Computed values

Within GGA-PBE, Mo6Fe7Co4C5 [C2/m] is found to have a cell length a of 10.95 Å, a unit cell dimension b of 7.639 Å, a unit cell dimension c of 6.532 Å and a conventional unit-cell parameter β of 120.7 degrees.
Mn3Pt [P-4m2] (-1.5% biaxial strain in the (001) plane) was studied in r²SCAN, where its calculated VBM–CBM gap equals 0.0 eV. As measured, unstrained Mn3Pt (cubic L1_2, Pm-3m) has a band gap of 0 eV (metallic, no gap).
alpha′-CoFe was studied in EAM (force field) (remark: without LO-TO splitting), where its highest-frequency Γ mode without LO–TO splitting equals 289 1/cm.
Within GGA-PBEsol, HZO [P-4m2] is found to have an atomic volume of 11 A^3/atom.
Within GGA-PBEsol, In2GaAlSe6 [Cm] is found to have an average electron effective mass of 0.15 mₑ.
Within GGA-PBEsol, selenium [Pm-3m] is found to have a density of states within about 0.2 eV of the Fermi energy of 0.480 states/eV per atom and an average v_F of 16.30 10⁵ m/s.
Within GGA-PBE, WMoS2Se2 [P-6m2] is found to have an average electron effective mass of 0.50 mₑ.
Within GGA-PBEsol, YInAl2N4 [P4/mmm] is found to have a ρ_calc of 5.741 g/cm3, a ⟨d_NN⟩ of 2.170 Å, a cell length a of 3.208 Å, a unit cell dimension c of 8.819 Å and an average distance from the Y site to its 6 nearest neighbors of 2.267 Å.
Within r²SCAN, a freestanding sheet of ScGeBiTe4 (remark: doubtful) is found to have a CBM depth below vacuum of 5.0 eV.
Within GGA-PBE, LaInSb [I41md] (at a pressure of 0.5 GPa) is found to have an atomic volume of 31 A^3/atom.
Within GGA-PBE, CrMoN2 [P-3m1] (-2.25% biaxial strain in the (11-20) plane) (remark: doubtful) is found to have a cell length a of 2.759 Å, a unit cell dimension c of 5.274 Å, a ρ_calc of 8.241 g/cm3, a ⟨d_NN⟩ of 2.042 Å, a minimum distance from Mo to its nearest neighbors of 2.136 Å and a largest Mo–ligand distance in the first coordination shell of 2.149 Å.
Within HSE, GaAl2Sb3 [Cc] (remark: doubtful: it includes the strain energy of another functional's geometry) is found to have a relative energy E_rel (reference: Cm ordering) of -0.139 meV atom⁻¹.
Cr6RuRhN2 [P4/mmm] was studied in r2SCAN+rVV10, where its calculated VBM–CBM gap equals 0.0 eV.
SrMg2As2 [P-3m1] (constrained to the CaMg2As2 lattice) was studied in GGA-PBE, where its ⟨d_NN⟩ equals 2.746 Å and its average distance from the Sr site to its 6 nearest neighbors equals 3.125 Å.
Within PET-MAD-S 1.6 (machine-learned potential), Ge3Si3N8 [C2] (uniaxial strain ε = -1% along [100]) is found to have a strain-induced change in total energy of 1.143 meV atom⁻¹ and a longitudinal stress in uniaxial tension (+) or compression (−) of -3.529 GPa.
Within DFT-LDA, Cr2CN [P4/mmm] is found to have a density of states within about 0.4 eV of the Fermi energy of 0.864 states/eV per atom and a max. atomic spin moment m_s of 1.707 μ_B.
Fe6ZnO8 [Fm-3m] was studied in r²SCAN, where its max. atomic spin moment m_s equals 3.450 μ_B.
Within GGA-PBEsol, SnGeSSe [Pm] (-2% biaxial strain in the (001) plane) is found to have a calculated VBM–CBM gap of 0.4 eV.
Within PET-OMat-S (machine-learned potential), HfTaSi3Ge [Cm] is found to have a Voigt–Reuss–Hill shear modulus of 66.45 GPa, an E_VRH of 171.5 GPa, a Poisson's ratio ν_H in the Hill approximation of 0.290, an isotropic aggregate V_P of 5.038 km s⁻¹, a transverse elastic wave velocity in the polycrystal of 2.739 km s⁻¹ and a Debye temperature from elastic constants of 360.0 K.
Within GGA-PBE, TaWC2 [R-3m] (uniaxial strain ε = +2.4% along [0001]) is found to have a density of states within about 0.2 eV of the Fermi energy of 0.383 states/eV per atom, an average v_F of 7.529 10⁵ m/s, a strain-induced change in total energy of 8.108 meV atom⁻¹ and a longitudinal stress in uniaxial tension (+) or compression (−) of 9.845 GPa.
Within GGA-PBEsol, a freestanding sheet of cadmium chloride is found to have a mean in-plane stiffness (2D Young's modulus) of 27.31 N/m.
ScGa2AlO6 [R3] was studied in PW91 (remark: doubtful: it includes the strain energy of another functional's geometry), where its formation energy from the elements equals -2.5 eV atom⁻¹.
Within PET-OMAD-S (machine-learned potential), WO3 [Pm-3m] is found to have a ΔE (vs. P21/c phase) of 21.46 meV atom⁻¹.
Th5Sb3 [P63/mcm] was studied in r²SCAN, where its density of states within about 0.4 eV of the Fermi energy equals 1.026 states/eV per atom.
PbTiCSe [R3m] (biaxially strained by -1.5% in the (0001) plane) was studied in rev-vdW-DF2, where its atomic volume equals 24 A^3/atom.
Within GGA-PBEsol, lithium vanadium disulfide [C2/m] is found to have a density of states within about 0.4 eV of the Fermi energy of 0.557 states/eV per atom and a max. atomic spin moment m_s of 1.040 μ_B.
WC-type tantalum nitride was studied in rSCAN, where its atomic volume equals 11 A^3/atom. When it is measured, the volume is 10.78 Å³/atom (diffraction).
MnFePtNi [P4mm] (biaxially strained by -1.6% in the (110) plane) was studied in revTPSS, where its net magnetization equals 1.9 μB/atom.
A freestanding sheet of SnGeSe2 was studied in rev-vdW-DF2, where its CBM depth below vacuum equals 4.2 eV.
W2CoAl5 [P4/mmm] (+1% uniaxial strain along [100]) was studied in PW91, where its density of states within about 0.2 eV of the Fermi energy equals 0.413 states/eV per atom, its electron spin polarization in an energy window around E_F equals -53.78 %, its max. atomic spin moment m_s equals 1.243 μ_B, its strain-induced change in total energy equals 0.679 meV atom⁻¹ and its longitudinal stress in uniaxial tension (+) or compression (−) equals 1.501 GPa.
Within GFN1-xTB (tight binding), bismuth telluride [R-3m] (biaxially strained by +2% in the (0001) plane) is found to have an atomic volume of 31 A^3/atom. In experiments on unstrained Bi2Te3 (R-3m), the volume is 33.87 Å³/atom (diffraction).
HgMnTe2 [P-3m1] was studied in PET-OMat-S (machine-learned potential), where its C44 equals 1.35 GPa and its Poisson's ratio ν_H in the Hill approximation equals 0.297.